crystal, space group, case, functional, remark, result, observed
RbKCaSnO4, P2/m, +3% biaxial strain in the (001) plane, DFT-r2SCAN, without LO-TO splitting, highest phonon wavenumber at q = 0 (without LO–TO splitting) 514 1/cm, -
Hf5Ni3, P4/mmm, -, WC, -, DOS within ~0.2 eV of EF 0.899 states/eV per atom, -
NaSrBi, F-43m, -, DFT-PBEsol, -, lowest ω_opt(Γ) (< 0 if imaginary) 108.9 1/cm; birefringence (ne − no) 0.000, -
wurtzite ZnO, P63mc, "+2.4% biaxial strain in the (10-10) plane, other dimensions held", DFT (LDA), -, lowest ω_opt(Γ) (< 0 if imaginary) 93.49 1/cm, -
Ag4Au2TaNbS8, P-4m2, -, DFT-HSE06, doubtful: it includes the strain energy of another functional's geometry, mixing energy relative to Ag6TaNbS8 and Au6TaNbS8 in the P-4m2 structure -2.982 meV/atom, -
Zr2PdAl3, R-3m, +3% axial strain along [1-100] at fixed cross-section, DFT-HSE06, -, lowest ω_opt(Γ) (< 0 if imaginary) 108.9 1/cm, -
NbW2Mo, F-43m, -, BLYP, doubtful, DOS within ~0.2 eV of EF 0.468 states/eV per atom, -
TiRh, P2/m, -, DFT-PBEsol, -, DOS within ~0.2 eV of EF 0.940 states/eV per atom, -
Ca5Mg, P-6m2, -, r2SCAN+SOC, -, computed E_gap 0.0 eV, -
GeSi7, Amm2, -, DFT-PBEsol, without LO-TO splitting, highest phonon wavenumber at q = 0 (without LO–TO splitting) 500 1/cm, -
La3Ge, Pm-3m, on the lattice of La3Sn, WC, doubtful, mean Fermi speed 3.341 10⁵ m/s, -
Cs4Ca2MgZnAs4, I-42m, -, HISS, -, V/N 33 Å3/atom, -
CaPbF6, R-3, -, DFT-PBEsol, doubtful: it relaxed to a cell whose proportions differ from the given one's by over 8%, Debye characteristic temperature from elastic data 200.8 K, -
α-NbPd3, -, -, DFT-HSE06, -, V/N 15 Å3/atom, volume 15.01 Å³/atom (diffraction)
TaRhAl, Imma, -, DFT-HSE06, -, heat of formation -0.7 eV atom⁻¹, -
Heusler Co2FeSn, Fm-3m, -, SCAN, -, net magnetic moment μ 1.5 μB/atom, "Co2FeSn (Fm-3m): saturation moment per atom 1.295 μB (film, 5 K, magnetometry)"